crystal & symmetry & system & method & remark & ω_max(Γ) [1/cm] & measured \\
\hline
zabuyelite (Li2CO3) & C2/c & -1.5% biaxial strain in the (100) plane & DFT (PBE) & without LO-TO splitting & 1457 & unstrained Li2CO3 (C2/c): highest zone-centre phonon = 1468 cm⁻¹ (powder, ATR infrared spectroscopy) \\
Cs2SnBr6 & Fm-3m, No. 225 & - & DFT (PBE) & without LO-TO splitting & 196 & highest zone-centre phonon = 222 cm⁻¹ (298 K, nu3 (t1u) mode) \\
GaAl5Sb6 & P3m1, No. 156 & - & DFT (PBE) & without LO-TO splitting & 319 & - \\
Sn3Si5C4Ge4 & Pm, No. 6 & - & PET-OMat-S (machine-learned potential) & without LO-TO splitting & 814 & - \\
orthorhombic PtSi & Pnma & - & DFT (PBEsol) & without LO-TO splitting & 405 & - \\
Ca3ZrSn2O9 & Cmmm, No. 65 & - & rigid-ion Morse (force field) & without LO-TO splitting & 1006 & - \\
HfNb5N6 & Cmmm, No. 65 & - & PET-OMAD-S (machine-learned potential) & without LO-TO splitting & 623 & - \\
FeRu & P4/nmm & - & MACE-MPA-0 (machine-learned potential) & without LO-TO splitting & 246 & - \\
RbInZr2O6 & I-42m, No. 121 & under 6 GPa & DFT (PBE) & without LO-TO splitting & 780 & - \\
half-Heusler LiZnN & - & - & CHGNet 0.3.0 (machine-learned potential) & without LO-TO splitting & 357 & - \\
MoTeC2Se2 & P2/m, No. 10 & - & SevenNet-0 (machine-learned potential) & doubtful: it relaxed to a cell whose proportions differ from the given one's by over 8%; without LO-TO splitting & 797 & - \\
KNbCl6 & F-43m, No. 216 & +1.6% biaxial strain parallel to (001) & DFT (LDA) & without LO-TO splitting & 379 & - \\
Sc2YN3 & I4/mmm & - & PET-OMat-S (machine-learned potential) & without LO-TO splitting & 572 & - \\
CoO & P42/mmc & - & DFT (LDA) & without LO-TO splitting & 642 & CoO (rocksalt, paramagnetic, Fm-3m): highest zone-centre phonon = 335.7 cm⁻¹ (single crystal, 295 K, infrared reflectivity) \\
CoV2 & Fm-3m & - & DFT (PBE) & without LO-TO splitting & 253 & - \\
α-CsCl & Pm-3m & - & LAK & without LO-TO splitting & 101 & CsCl (Pm-3m): highest zone-centre phonon = 101 cm⁻¹ (film, far-infrared transmission) \\